Calculated properties

- InAs2O6 in P-31m: r2SCAN+rVV10 signed spin polarisation of the current (majority +, minority −) 0.00 %, rms Fermi velocity 4.21 10⁵ m/s, lowest intraband plasma frequency over all polarization directions 1.78 eV, ρλ product 29.9 10⁻¹⁶ Ω m², best-axis ρλ product 24.5 10⁻¹⁶ Ω m², resistivity scaling figure of merit ρ0 × λ (worst axis) 53.6 10⁻¹⁶ Ω m²
- Ti4Pd3CaO12 in Im-3: r2SCAN meta-GGA crystallographic density Dx 5.86 g/cc, energy above the lowest-energy combination of other phases 80 meV/atom, cohesive energy of the solid 5.81 eV per atom
- ordered Mg0.5Zn0.5Te in P-4m2, temperature: 300: Boltzmann equation in PET-MAD, on a structure that the potential relaxed and DFT didn't fractional contribution of the wave-like channel to κph at T = 300 K from the BTE using a machine-learning potential (MLP) 0.44 %, four-phonon scattering rate normalized to the total rate for heat-carrying phonons at 300 K (BTE with MLP force constants) 21.0 %, phonon mean-free-path at a normalised accumulated thermal conductivity of 0.5 at 300 K (Peierls–Boltzmann equation, ML interatomic potential) 238.5 nm, aa component of the lattice thermal conductivity tensor at 300 K (phonon Boltzmann equation, ML interatomic potential) 15.37 W/mK, phononic thermal conductivity κph parallel to the crystallographic b axis at 300 K from the BTE with a machine learning potential (MLP) 15.37 W/mK, c-axis κ_lat at 300 K from Boltzmann transport with a machine-learned force field 12.89 W/mK
- quadruple perovskite Ti4Hg3PbO12 in Im-3: r2SCAN+rVV10 crystallographic density Dx 8.64 g/cc, cohesive energy of the solid 5.23 eV per atom
- CuPS (0001) in P6_1: r2SCAN+rVV10 (remark: may be polar) surface energy per unit area 0.66 J m-2
- M'-fergusonite erbium orthotantalate: HSE06 hybrid DFT (remark: 4f levels left out) theoretical bandgap energy 5.71 eV
- Pd2Tb2O7 in Fd-3m: HSE06 hybrid DFT (remark: 4f levels left out) theoretical minimum direct band gap 3.05 eV
- rutile germanium(IV) oxide: G0W0 with spin-orbit coupling theoretical bandgap energy 4.50 eV [experimental value: optical gap 5.35 eV (rutile, direct-allowed transition)]
- Al3RuNi2 in P4/mmm: r2SCAN meta-GGA formation energy -0.71 eV per atom
- Li2MgSiTe4 in I-4: r2SCAN meta-GGA crystallographic density Dx 3.88 g/cc, energy above the lowest-energy combination of other phases 4 meV/atom, cohesive energy of the solid 3.08 eV per atom
- Zn2Mg3Sr in P6/mmm: r2SCAN meta-GGA shear elastic modulus 20 GPa, elastic modulus 52 GPa
- AgCuHgSnTe4 in I-4, (112) surface: r2SCAN+rVV10 surface energy per unit area 0.44 J m-2
- BaSe3 (barium triselenide) in P-42_1m: r2SCAN+rVV10 theoretical bandgap energy 1.32 eV [experimental value: band gap 1.6 eV (powder, optical absorption edge)]
- YAlC in Cmcm: r2SCAN meta-GGA ρph(300 K) along the best-conducting direction (r2SCAN, SOC-corrected where applicable) 14.18 micro-ohm cm
- Mo6W (10-17) in R-3m: r2SCAN+D4 surface energy per unit area 3.36 J m-2
- ScTeS in P-1: HSE06 hybrid DFT theoretical bandgap energy 1.08 eV
- Lu2WO6 in P2/c, temperature: 300: Boltzmann equation in r2SCAN avg. lattice thermal conductivity (LTC) at 300 K with the r2SCAN meta-GGA 5.24 W/mK, minimum over directions of the lattice thermal conductivity κl at 300 K from r2SCAN Boltzmann transport 4.45 W/mK, lattice thermal conductivity anisotropy ratio κ_max/κ_min at 300 K (BTE, r2SCAN) 1.29, mean fractional phonon linewidth ⟨Γ/ω⟩ at T = 300 K from r²SCAN 1.9 %, wave-like tunneling fraction of the lattice thermal conductivity at 300 K from the Boltzmann transport equation with r2SCAN 9.19 %
- Al3V12C8 (0001) in P6_3/mcm: r2SCAN meta-GGA surface energy per unit area 2.49 J m-2
- NiCs2O2 in I4/mmm: r2SCAN+U net magnetic moment μ 0.00 μ_B/atom
- NiMgP2O7 in P1: r2SCAN+U atomic volume 10.6 Å^3/atom
- AlHgCsTe3 in P2_1/c: r2SCAN meta-GGA crystallographic density Dx 4.93 g/cc, cohesive energy of the solid 2.63 eV per atom
- Ir3Ge in I4/mcm: r2SCAN meta-GGA crystallographic density Dx 18.89 g/cc, energy above the lowest-energy combination of other phases 71 meV/atom, cohesive energy of the solid 6.41 eV per atom, Fermi-level density of states 0.58 per eV per atom
- Au3Cu2Fe3 in P4/mmm: r2SCAN meta-GGA (remark: the magnetic order is undecided) net magnetic moment μ 0.00 μ_B/atom
- MnRe3 in P6_3/mmc: r2SCAN meta-GGA atomic volume 14.2 Å^3/atom